r2SCAN gives CsCl-type RhIn (Pm-3m) a cell volume per atom of 16 Å³ per atom. In experiments on it, the volume is 16.32 Å³/atom (diffraction). r2SCAN gives C2 N1 Ti6 Zr3 (No. 12) a cell volume per atom of 16 Å³ per atom. LDA predicts that Ni3 V1 (No. 139) (using the TaNi₃ cell parameters) has a Fermi-surface average of v_F of 2.456 10⁵ m/s and a highest spin moment of any atom of 0.000 μ_B. PBEsol predicts that Cr1 Zr7 (No. 65) has a lowest zone-center optical phonon frequency (negative if imaginary) of 46.36 cm⁻¹. PBEsol predicts that Mg4 Mo1 O10 Te1 (No. 38) has a heat of formation of -2.2 eV/atom. PBEsol gives S1 Sb1 Sc1 (No. 129) a cell volume per atom of 22 Å³ per atom. CHGNet 0.3.0 (machine-learned potential) gives AuAg2 (C2/m) a cell volume per atom of 18 Å³ per atom. AM05 gives Mo2 N4 Ti1 Zr1 (No. 47) (remark: doubtful: it includes the strain energy of another functional's geometry) a heat of formation of -1.2 eV/atom. mTASK gives Ge1 Hf2 O8 Si1 (No. 35) (remark: doubtful) an electron band mass of 0.90 m0. GAM predicts that As1 Si1 (No. 107) (using the GeAs cell parameters) (remark: without LO-TO splitting) has a highest phonon wavenumber at q = 0 (without LO–TO splitting) of 306 cm⁻¹. PBEsol predicts that MgHgS2 (R-3m) (+1% biaxial strain in the (0001) plane) (remark: without LO-TO splitting) has a highest phonon wavenumber at q = 0 (without LO–TO splitting) of 380 cm⁻¹. LDA gives ordered Rb₂S₀.₅Se₀.₅ (No. 166) (remark: doubtful: it includes the strain energy of another functional's geometry) a heat of formation of -1.1 eV/atom. r2SCAN+D3(BJ) gives In2 Mg1 Se4 (No. 97) a heat of formation of -0.7 eV/atom. PBEsol+D3(BJ) predicts that Ag1 Ba1 La1 O4 (No. 107) (remark: doubtful: it includes the strain energy of another functional's geometry) has a heat of formation of -2.1 eV/atom. MACE-MPA-0 (machine-learned potential) predicts that Al4 V2 Y1 (No. 139) (remark: without LO-TO splitting) has a highest phonon wavenumber at q = 0 (without LO–TO splitting) of 325 cm⁻¹. PBEsol gives N4 Ti1 V2 Zr1 (No. 156) (remark: without LO-TO splitting) a highest phonon wavenumber at q = 0 (without LO–TO splitting) of 692 cm⁻¹. SCAN+rVV10 predicts that Al1 Ga1 I6 Sn1 (No. 146) has a cell volume per atom of 41 Å³ per atom. HSE06 gives chalcopyrite ZnSnP2 (I-42d) (+2.4% biaxial strain in the (100) plane, other dimensions held) a calculated minimum direct band gap of 1.330 eV. Measurements on unstrained ZnSnP2 (chalcopyrite, I-42d) find a band gap of 1.6 eV (direct, approximate value). HSE06 gives Mg6 Se1 Te5 (No. 146) (under biaxial strain of +1% in the (101̄0) plane) a lattice constant c of 22.23 angstrom, a theoretical density of 3.646 g/cm^3, an avg. NN distance r_NN of 2.718 angstrom, a shortest Te nearest-neighbour distance of 2.779 angstrom, a longest Te–neighbour distance in the first coordination sphere of 2.827 angstrom and an ε_zz (z normal to the (101̄0) plane) of -0.949 %. PBEsol predicts that LaAl2Si2 (P-3m1) (+3% biaxial strain in the (0001) plane) has a cell volume per atom of 22 Å³ per atom. PBEsol gives Mg2CdNi3Zn2 (Immm) a lowest zone-center optical phonon frequency (negative if imaginary) of 83.80 cm⁻¹. r2SCAN predicts that Cd2 O4 Pb1 (No. 12) has a heat of formation of -1.1 eV/atom. SevenNet-l3i5+D3(BJ) (machine-learned potential) predicts that ordered Sc₀.₈₇₅In₀.₁₂₅N (No. 139) has a K_0 of 209 GPa. PBEsol predicts that TaTiVCu (Ama2) has a density of states N(E) averaged over approximately E_F ± 0.4 eV of 1.059 states/eV per atom, a largest normal-mode wavenumber at the simulation cell's Brillouin-zone center of 351.2 cm⁻¹ and a mixing enthalpy with respect to P42/mmc Ti₂VCu and P42/mmc Ta₂VCu of -24.26 meV atom⁻¹. r2SCAN gives V1 W1 (No. 65) a cell volume per atom of 15 Å³ per atom. MACE-MPA-0 (machine-learned potential) gives Ni3CuAl2 (P4/mmm) a modulus of rigidity (Hill average) of 55.20 GPa, a Young's modulus (Voigt–Reuss–Hill average) of 148.7 GPa, a C11 of 180.8 GPa, a C12 of 158.4 GPa, a C13 of 144.3 GPa and a C33 of 205.1 GPa. r2SCAN+D3(BJ)-ATM predicts that ordered AlSb₀.₂₅P₀.₇₅ (No. 4) (using the Al₄SbAs₃ cell parameters) has a calculated band gap of 0.8 eV. PET-MAD-S 1.6 (machine-learned potential) gives Al1 Au1 Cd2 Se4 (No. 121) a heat of formation of -0.7 eV/atom. PBEsol gives Ge1 Zr1 (No. 63) an electron-phonon coupling constant λ of 0.199 and an electron mean free path at 300 K of 13.07 nm. SevenNet-0 (machine-learned potential) gives ordered HgSe₀.₈Te₀.₂ (No. 160) (uniaxially strained by +2.4% along [0001], zero transverse strain) an E_strained − E_unstrained of 3.290 meV atom⁻¹ and a uniaxial stress (tension positive) of 1.358 GPa. PBEsol predicts that Mg2TaN3 (C2/m) has a Debye temperature Θ_D from the average sound velocity of 668.9 K. HSE12s gives orthorhombic Cu₂GeSe₃ (under biaxial strain of -1% in the (010) plane) a cell volume per atom of 22 Å³ per atom. Experimentally, unstrained Cu2GeSe3 (Cc) has a volume of 21.48 Å³/atom (293 K, diffraction).